Calculated properties

crystal; symmetry; system; experimental value; functional; remark; result
trigonal LaSnTe3; P-31m, No. 162; -; -; MACE-MPA-0+D3(BJ) (machine-learned potential); -; lowest optical phonon at the zone centre (negative if imaginary) 26.16 cm⁻¹
Ag3InP2O8; C2/m; +3% biaxial strain in the (001) plane; -; LDA; -; mean electron effective mass 0.41 electron masses
rhombohedral BaNi3; R-3m, No. 166; +3% (0001) biaxial strain; -; TPSS; -; "density of states within about 0.2 eV of the Fermi level 1.027 states/eV per atom; mean Fermi velocity 2.585 10⁵ m/s"
trigonal B6P3AsSb2; P3m1, No. 156; -; -; LAK; -; volume 14.5 Å³ per atom
vacancy-ordered double perovskite Rb2SeBr6; -; -; -; r²SCAN; -; volume 33.3 Å³ per atom
rhombohedral La2FeTe; R-3m, No. 166; in the La2GaTe lattice; -; LAK; -; "density of states within about 0.2 eV of the Fermi level 0.383 states/eV per atom; mean Fermi velocity 2.305 10⁵ m/s; spin polarisation near the Fermi level -44.44 %; largest spin moment on one atom 2.696 μB"
orthorhombic In4AlP4Sb; Imm2, No. 44; -; -; r²SCAN; -; calculated band gap 0.70 eV
Cu2ZnSnS4; Fmm2; -; Cu2ZnSnS4 (I-4): volume = 20.02 Å³/atom (293 K, diffraction); PET-OMat-S (machine-learned potential); -; volume 20.3 Å³ per atom
orthorhombic CaZnO2; Pmmn, No. 59; +1.2% (001) biaxial strain; -; GGA-PBEsol; -; mean electron effective mass 0.30 electron masses
monoclinic Mg2CrN3; C2/c, No. 15; -; -; HSE06; -; formation energy -0.58 eV per atom
Sc2Ni4SiGeC2; Amm2; -; -; r2SCAN+rVV10; doubtful: the average over energy may be far from the value at the Fermi level itself, and can even change the other way; density of states within about 0.2 eV of the Fermi level 0.693 states/eV per atom
rhombohedral Bi2Sn3As6; R3m, No. 160; -; -; HSE06; doubtful: it includes the strain energy of another functional's geometry; formation energy 0.01 eV per atom
trigonal Ta5W; P-3m1, No. 164; -; -; GGA-PBEsol; -; volume 17.3 Å³ per atom
triclinic UNi2P2O10; P-1, No. 2; -; -; GGA-PBEsol; -; volume 12.2 Å³ per atom
hexagonal Zr2CuAs2; P63/mmc, No. 194; -; -; HSE06; -; lowest optical phonon at the zone centre (negative if imaginary) 72.95 cm⁻¹
trigonal Pb3SnCd2Te6; P3m1, No. 156; -; -; PET-OMat-S (machine-learned potential); without LO-TO splitting; highest zone-center phonon frequency 123 cm⁻¹
orthorhombic Si2CN4; Aea2, No. 41; +1% strain applied along the [010] axis; -; OFR2; -; calculated band gap 4.47 eV
D8m pentatungsten trisilicide; -; under 12 GPa pressure; -; GGA-PBEsol; -; density of states within about 0.4 eV of the Fermi level 0.533 states/eV per atom
monoclinic K2In2S3Te; C2, No. 5; +2% (010) biaxial strain; -; PET-OMat-S (machine-learned potential); -; "energy relative to the unstrained cell 3.008 meV/atom; mean in-plane stress, positive in tension 0.686 GPa"
rhombohedral CO2 (carbon dioxide); R-3c, No. 167; -; -; r2SCAN+D3(BJ); -; mean electron effective mass 0.70 electron masses
monoclinic CsKI2O6; Pm, No. 6; +1.5% (001) biaxial strain; -; HSE06; -; volume 20.0 Å³ per atom
tetragonal YMn2B2; I4/mmm, No. 139; -; -; MACE-MPA-0 (machine-learned potential); -; lowest optical phonon at the zone centre (negative if imaginary) 163.6 cm⁻¹
hexagonal NbS (niobium(II) sulfide); P-6m2, No. 187; +2% (10-10) biaxial strain; unstrained NbS (P-6m2): volume = 15.55 Å³/atom (diffraction); HSE06; -; volume 15.6 Å³ per atom
triclinic InSbS3Se; P1, No. 1; -; -; PBEsol+D3; -; calculated smallest direct gap 1.702 eV
orthorhombic TaVO5; Pmc21, No. 26; +4.5% equibiaxial strain in (001), other strain components zero; -; GGA-PBEsol; -; mean electron effective mass 1.34 electron masses
alpha-dimagnesium tricarbide; -; under 3 GPa pressure; -; HSE06; -; volume 12.1 Å³ per atom
InBr3 (indium tribromide); -; 2D sheet; -; HSE06; -; mean electron effective mass 0.61 electron masses
Mn2CoSn; F-43m; at 15 GPa; -; PET-OMat-S (machine-learned potential); -; volume 12.4 Å³ per atom
NaC9H7O7; P-1; -0.5% uniaxial strain along [001]; unstrained NaC9H7O7 (P-1): volume = 10.08 Å³/atom (296 K, diffraction); GGA-PBEsol; -; volume 10.1 Å³ per atom
trigonal Sc2TiN3; P-3m1, No. 164; -; -; PBEsol+DMFT; -; "largest lasting moment of a d shell in the paramagnet 0.068 μB; largest instantaneous moment of a d shell 1.371 μB; mass enhancement of the quasiparticles 1.119"
LiHg2InSe2S2; P-4; +1% biaxial strain in the (001) plane; -; mBEEF; -; mean electron effective mass 0.16 electron masses
β-beryllia; -; -0.5% (001) biaxial strain; "unstrained BeO (β, P42/mnm): a = 4.75, c = 2.74 Å; unstrained BeO (β, tetragonal, P42/mnm): density = 2.69 g/cm³ (theoretical density, high-temperature phase)"; GGA-PBEsol; -; "lattice constant a 4.591 Å; lattice constant c 2.697 Å; density 2.923 g/cm³; mean distance to the nearest neighbour 1.616 Å; shortest distance from Be to its first shell of neighbours 1.616 Å; longest distance from Be to its first shell of neighbours 1.667 Å"